crystal & method & largest atomic moment [μB] & magnetisation [T] & size of the spin polarisation at Fermi level [%] & lead of parallel spins over the best other order [meV per magnetic atom] & experimental value \\
\hline
GdCrO4 zircon & GGA-PBE & 6.79 & 0.84 & 100 & -12 & ordered moment 6.8 μB (for Gd, 2 K, neutron powder diffraction), saturation moment per atom 1.312 μB (powder, 4 K, SQUID magnetometry at 9 T) \\